{"formula": "w-BN", "sg": "P63mc", "case": "+2% uniaxial strain along [1-100], other dimensions held", "xc": "r2SCAN meta-GGA", "theoretical smallest valence-to-conduction band gap at the same k-point [eV]": 8.639, "experiment": "BN (hexagonal (h-BN), P63/mmc): smallest direct gap = 6.45 eV (film, doped, 300 K, photocurrent excitation spectroscopy)"}
{"formula": "rhombohedral Sc3In2N5", "sg": "R-3m", "case": "under biaxial strain of -1.5% in the (0001) plane", "xc": "DFT (PBE)", "theoretical smallest valence-to-conduction band gap at the same k-point [eV]": 1.747}
{"formula": "tetragonal NaCa2Ta3O10", "sg": "P4/mmm", "xc": "PW91", "theoretical smallest valence-to-conduction band gap at the same k-point [eV]": 2.582}
{"formula": "orthorhombic hafnium silicate", "sg": "Cmmm", "xc": "revPBE", "theoretical smallest valence-to-conduction band gap at the same k-point [eV]": 1.814}
{"formula": "monoclinic W3MoS5Se3", "sg": "Pm", "case": "at 8 GPa", "xc": "PBE0@PBE", "theoretical smallest valence-to-conduction band gap at the same k-point [eV]": 2.202}
{"formula": "Ca6PAsCl6", "sg": "P4/mmm", "xc": "HSE06@PBE", "theoretical smallest valence-to-conduction band gap at the same k-point [eV]": 2.932}
{"formula": "3C-SiC", "sg": "F-43m", "xc": "r2SCAN meta-GGA", "theoretical smallest valence-to-conduction band gap at the same k-point [eV]": 5.061, "experiment": "smallest direct gap = 6.0 eV (cubic, 300 K)"}
{"formula": "trigonal Sc2Ge2S5", "sg": "P-3m1", "xc": "B3LYP", "theoretical smallest valence-to-conduction band gap at the same k-point [eV]": 2.001}
{"formula": "boron phosphide", "case": "free-standing 2D crystal", "xc": "HSE06@PBE", "theoretical smallest valence-to-conduction band gap at the same k-point [eV]": 1.357}
{"formula": "Ge2SbScSe5", "case": "free-standing 2D crystal, biaxially strained in plane by +1%", "xc": "r2SCAN meta-GGA", "theoretical smallest valence-to-conduction band gap at the same k-point [eV]": 0.819}
{"formula": "tetragonal Al2BiSb", "sg": "P-4m2", "xc": "RPBE+D3", "theoretical smallest valence-to-conduction band gap at the same k-point [eV]": 0.452}
{"formula": "thortveitite-type indium germanate", "sg": "C2/m", "case": "under biaxial strain of +3% in the (001) plane", "xc": "DFT-LDA", "theoretical smallest valence-to-conduction band gap at the same k-point [eV]": 1.542, "experiment": "unstrained In2Ge2O7 (C2/m): band gap = 4.43 eV"}
{"formula": "rhombohedral LuAP", "sg": "R3c", "xc": "rSCAN", "theoretical smallest valence-to-conduction band gap at the same k-point [eV]": 5.934}
{"formula": "germanium selenide", "case": "free-standing 2D crystal, uniaxial ε = +0.75% along the shortest lattice translation", "xc": "DFT (PBEsol)", "theoretical smallest valence-to-conduction band gap at the same k-point [eV]": 0.865}
{"formula": "tetragonal bismuth oxyselenide", "sg": "I4/mmm", "xc": "PBE0@PBE", "theoretical smallest valence-to-conduction band gap at the same k-point [eV]": 2.871}
{"formula": "trigonal In6P5N", "sg": "P31m", "xc": "HSE06 hybrid DFT", "theoretical smallest valence-to-conduction band gap at the same k-point [eV]": 0.727}